Computed values

compound	space group	case	functional	remark	result	measured
RuIn3	P4_2/mnm	-	CAM-B3LYP	-	computed band gap 2.88 eV	-
BaAu2Bi2	P2_1/m	-	DFT (PBEsol)	-	formation energy -0.54 eV per atom	-
ordered Cu2SnSe0.5S0.5Te2	Cm	-	HSE06 hybrid DFT	-	formation energy -0.28 eV per atom	-
SrNi2O6	P-31m	in the unit cell of SrPt2O6	HSE06 hybrid DFT	-	largest spin moment on one atom 0.775 μB	-
PtMoO4	P2/c	-	MS2	-	density of states within about 0.4 eV of the Fermi level 0.400 states/eV per atom	-
Fe3Co4Si	I4/mmm	-	PBEsol+DMFT	-	largest lasting moment of a d shell in the paramagnet 2.480 μB; largest instantaneous moment of a d shell 2.718 μB	-
NiIn4	Im-3m	-	PBEsol+DMFT	-	largest lasting moment of a d shell in the paramagnet 0.055 μB; largest instantaneous moment of a d shell 0.960 μB; mass enhancement of the quasiparticles 1.100	-
SbGaO3	Pm-3m	-	MACE-MPA-0 (machine-learned potential)	-	longitudinal speed of sound in a polycrystal 6.471 km/s; transverse speed of sound in a polycrystal 3.351 km/s; elastic Debye temperature 490.9 K	-
Bi2Te3O10	C2/c	-2.25% (001) biaxial strain, out-of-plane dimension fixed	r2SCAN meta-GGA	-	mean distance to the nearest neighbour 1.907 Å; shortest distance from Bi to its first shell of neighbours 2.204 Å; longest distance from Bi to its first shell of neighbours 2.530 Å	-
Mn5FeAu2N2	I4/mmm	-	HSE06 hybrid DFT	-	computed band gap 0.00 eV	-
CuCoCl3I	P1	-	HSE06 hybrid DFT	-	largest spin moment on one atom 2.585 μB	-
ordered In0.5Ga0.5BN2	P3m1	-	HSE03	-	onset of strong absorption (10 per μm) 3.953 eV; reflectance at 589 nm 17.62 %; refractive index at 589 nm 2.427; extinction coefficient at 589 nm 0.202; refractive index at 193 nm 2.634; extinction coefficient at 193 nm 0.631	-
Rb3ErV2O8	P-3m1	-	HSE06 hybrid DFT	not the ground state	computed band gap 4.98 eV	-
Pb3SnSe2Te2	P4/mmm	-	DFT-LDA	doubtful: it includes the strain energy of another functional's geometry	formation energy -0.36 eV per atom	-
ScGa2InN4	Pmm2	-	DFT (PBEsol)	-	computed band gap 1.28 eV	-
HfTa3SiC2	Cmcm	-	DFT (PBEsol)	without LO-TO splitting	highest zone-center phonon 671 cm⁻¹	-
Ti2CoAg	I4/mmm	-	PET-OMat-S (machine-learned potential)	-	shear modulus (Hill average) 39.89 GPa; Young's modulus (Hill average) 107.3 GPa; elastic constant C11 148.0 GPa; elastic constant C12 103.3 GPa; elastic constant C13 98.54 GPa; elastic constant C33 143.8 GPa	-
ordered Y3Sc0.5Ga0.5N4	P2/m	-	r²SCAN+rVV10	-	volume 13.6 Å³ per atom	-
KBa2BiO5	Immm	-0.5% biaxial strain in the (010) plane	HSE06 hybrid DFT	-	longest distance from Bi to its first shell of neighbours 2.125 Å; strain normal to the (010) plane 0.391 %	-
Heusler MnCo2Si	Fm-3m	+2.4% (001) biaxial strain, out-of-plane dimension fixed	PBEsol+DMFT	-	computed band gap 0.00 eV	unstrained MnCo2Si (full-Heusler, Fm-3m): band gap 0 eV (metallic, no gap)
W2MoSe6	P-6m2	external pressure of 0.5 GPa	DD-RSH-CAM	-	computed smallest direct gap 1.776 eV	-
TaNb2Ni2Al7	Cm	external pressure of 8 GPa	DFT (PBEsol)	-	computed band gap 0.00 eV	-
C18H10F2N2O4	P-1	external pressure of 1 GPa	PBEsol+D3(BJ)	-	density of states within about 0.4 eV of the Fermi level 0.083 states/eV per atom	-
Pd5AuP	P4/mmm	-	DFT (PBEsol)	-	elastic constant C33 279.1 GPa; elastic constant C44 50.85 GPa; Poisson's ratio (Hill average) 0.367; longitudinal speed of sound in a polycrystal 4.733 km/s; transverse speed of sound in a polycrystal 2.170 km/s; elastic Debye temperature 295.5 K	-
Pd2Te3	R-3m	-	DFT-LDA	-	volume 22.9 Å³ per atom	-
NpIn3	Pm-3m	-	SevenNet-l3i5 (machine-learned potential)	-	volume 25.0 Å³ per atom	-
Mo2Co3Al	Cmmm	-	r2SCAN meta-GGA	-	computed band gap 0.00 eV	-
Ag8Fe	I4/mmm	-	SevenNet-l3i5 (machine-learned potential)	not the ground state; without LO-TO splitting	highest zone-center phonon 161 cm⁻¹	-
HfZr2N3	P2_1/m	-	DFT (PBEsol)	-	lowest optical phonon at the zone centre (negative if imaginary) 117.8 cm⁻¹	-
A15 Mo3Pt	-	-	mBEEF	-	volume 15.1 Å³ per atom	volume 15.50 Å³/atom (diffraction)
Nb5MoCo4	P4/mmm	-	SevenNet-l3i5 (machine-learned potential)	-	volume 15.1 Å³ per atom	-
InCuSn8	C222	-	DFT (PBEsol)	-	density of states within about 0.2 eV of the Fermi level 0.485 states/eV per atom	-